{"formula": "Ba3NaMg4", "sg": "P4/mmm", "case": "on the lattice of Ba3SrMg4", "xc": "HSE06 hybrid DFT", "density of electronic states g(E) within roughly 0.2 eV on either side of the Fermi level [states/eV per atom]": 0.684}
{"formula": "trigonal SiGe₃", "sg": "P3m1, trigonal", "case": "(0001) plane strained biaxially by +1.5%", "xc": "GFN1-xTB (tight binding)", "V/N [Å3/atom]": 24.1}
{"formula": "monoclinic Ru₄Co₄Si₃Ge", "sg": "Pm, monoclinic", "xc": "PET-OMat-S (machine-learned potential)", "GH [GPa]": 85.03, "Young's modulus (Voigt–Reuss–Hill average) [GPa]": 225.6, "Poisson's ratio (Voigt–Reuss–Hill average)": 0.326, "longitudinal wave speed cL in a polycrystal [km/s]": 6.056, "aggregate shear-wave velocity VS [km/s]": 3.075, "elastic Debye temperature θD [K]": 444.9}
{"formula": "trigonal Ti₃TaIn₂C₂", "sg": "P3m1, trigonal", "xc": "DFT-LDA", "density of electronic states g(E) within roughly 0.2 eV on either side of the Fermi level [states/eV per atom]": 0.372}
{"formula": "triclinic C₁₆H₈N₂", "sg": "P-1, triclinic", "case": "under 1 GPa pressure", "xc": "r2SCAN+D3(BJ)", "V/N [Å3/atom]": 9.5, "lab value": "C16H8N2 (P-1) at ambient pressure: volume = 10.40 Å³/atom (293 K, diffraction)"}
{"formula": "triclinic C₁₆H₁₂N₈O₂", "sg": "P-1, triclinic", "xc": "PBE0+SOC", "computed band gap [eV]": 3.60}
{"formula": "monoclinic Sn₂S₃Se", "sg": "Cm, monoclinic", "xc": "MACE-MPA-0+D3(BJ) (machine-learned potential)", "V/N [Å3/atom]": 23.0}
{"formula": "Pb2Ge3O8", "sg": "C2/m", "xc": "r2SCAN meta-GGA", "Ge-site bond length averaged over the 6 nearest neighbours [angstrom]": 1.912}